DFT results

- NaAgZr2F11 (P-1): r²SCAN volume 14.9 Å³ per atom; vs expt.: volume = 14.99 Å³/atom (diffraction)
- NiK₂I₆ (Fm3̄m, no. 225): HSE calculated band gap 0.00 eV
- YVI6 (R-3): r²SCAN+rVV10 volume 36.4 Å³ per atom
- BiTlO₂ (P4/nmm, no. 129): HSE calculated band gap 0.00 eV
- Co₂Sr₃N₃ (I4/mmm, no. 139): r²SCAN largest atomic moment 1.70 μB, magnetisation 0.00 T, size of the spin polarisation at Fermi level 0.0 %, lead of parallel spins over the best other order -200.6 meV per magnetic atom
- MnFeB2 (P21/m): GGA-PBE largest atomic moment 1.63 μB, magnetisation 1.14 T, size of the spin polarisation at Fermi level 63 %, lead of parallel spins over the best other order 54 meV per magnetic atom; vs expt.: MnFeB2 (alloy, Pnma): saturation moment per atom = 0.6816 μB (magnetometry)
- RuPSe (P21/c): r²SCAN formation energy -0.70 eV per atom
- CdLaSbO (P4/nmm, no. 129): r²SCAN magnetic moment 0.00 μB per atom
- PdIr₅Hf₂ (P4/mmm, no. 123): r²SCAN magnetic moment 0.00 μB per atom
- Os₂LaB₂ (I4/mmm, no. 139): r²SCAN density 10.93 g/cm³, energy above competing phases 86 meV/atom, cohesive energy 6.94 eV/atom, states at Fermi level 0.48 per eV per atom
- BeB₅P₃ (P4̄2m, no. 111): GGA-PBE density 2.87 g/cm³, cohesive energy 5.12 eV/atom, states at Fermi level 0.02 per eV per atom
- Zn3Ta2O8 (C2/c): r²SCANh magnetic moment 0.00 μB per atom